Within DFT (r2SCAN), KScHf2O6 (Amm2) (at 2.5 GPa) is found to have a volume of 13.4 Å³ per atom.
Within DFT (PBE), CdFeTe2 (P-4m2, #115) is found to have a volume of 31.5 Å³ per atom.
Within r²SCAN+D3(BJ), TaTiSe4 (P-6m2, #187) is found to have a volume of 21.8 Å³ per atom.
Within DFT (PBEsol), RuRhAl2 (P4/mmm, #123) is found to have a volume of 13.1 Å³ per atom.
Ag5CuSn2 (Pm, #6) was studied in PET-OMat-S (machine-learned potential), where its volume equals 18.7 Å³ per atom.
Hf2V (P-3m1, #164) (ε_biax = +2% in the (0001) plane) was studied in DFT (PBE), where its volume equals 20.1 Å³ per atom.
Na3V6O13 (C2/m, #12) was studied in PBE+U, where its volume equals 11.8 Å³ per atom.
Within DFT (PBEsol), PbSi5C6 (Cm, #8) is found to have a volume of 11.5 Å³ per atom.
Within DFT (PBE), ordered Al0.5In0.5GaO3 (P-3m1, #164) (ε_biax = -1.5% in the (10-10) plane) is found to have a volume of 10.9 Å³ per atom.
Within DFT (LDA), ordered Cd0.5Zn0.5Se0.5Te0.5 (R3m, #160) is found to have a volume of 27.0 Å³ per atom.
LaScO3 (C2/m, #12) (at p = 3 GPa) was studied in CHGNet 0.3.0 (machine-learned potential), where its volume equals 13.9 Å³ per atom. As measured, LaScO3 (Pnma) at ambient pressure has a volume of 13.31 Å³/atom (diffraction).
ordered W0.25Mo0.75S1.25Se0.75 (Pm, #6) (+2% uniaxial strain parallel to [010]) was studied in GFN1-xTB (tight binding) (remark: doubtful: it relaxed to a cell whose proportions differ from the given one's by over 8%), where its volume equals 18.6 Å³ per atom.
rock salt InP (Fm-3m, #225) was studied in GFN1-xTB (tight binding), where its volume equals 20.1 Å³ per atom. Measurements on InP (F-43m) find a volume of 25.27 Å³/atom (diffraction).
Within PET-OMat-S (machine-learned potential), AlB2-type MoB2 is found to have a volume of 8.8 Å³ per atom. In the lab, it shows a volume of 8.27 Å³/atom (diffraction).
Within DFT (PBE), Y2HfGeO7 (Cm, #8) is found to have a volume of 12.8 Å³ per atom.
Within PET-OMat-S (machine-learned potential), zinc-blende AlP (F-43m) (-0.8% biaxial strain in the (001) plane) is found to have a volume of 20.7 Å³ per atom.
Cu was studied in DFT (PBE), where its volume equals 12.0 Å³ per atom. In the lab, it shows a volume of 11.50 Å³/atom (diffraction).
GdFe6Al6 (Immm, #71) was studied in PBE+U, where its volume equals 14.2 Å³ per atom.
Within DFT (LDA), PbZnTe2 (I4/mcm) (at 2 GPa) is found to have a volume of 25.6 Å³ per atom.
Within MACE-MPA-0 (machine-learned potential), PtPd2NiSi4 (Pm, #6) (+2% uniaxial strain parallel to [100]) is found to have a volume of 14.3 Å³ per atom.
ScPbPI2 (P-6m2, #187) was studied in r²SCAN+rVV10, where its volume equals 39.3 Å³ per atom.
Within r²SCAN+D3(BJ), trigonal Te (P3_121, #152) is found to have a volume of 34.0 Å³ per atom. As measured, Te (P3121) has a volume of 33.99 Å³/atom (diffraction).
Within DFT (PBEsol), ordered Cd0.5Zn0.5S (P3m1, #156) is found to have a volume of 22.2 Å³ per atom.
Within DFT (PBEsol), MoP (P6_3/mmc, #194) is found to have a volume of 14.2 Å³ per atom. Experimentally, MoP (P-6m2) has a volume of 14.35 Å³/atom (diffraction).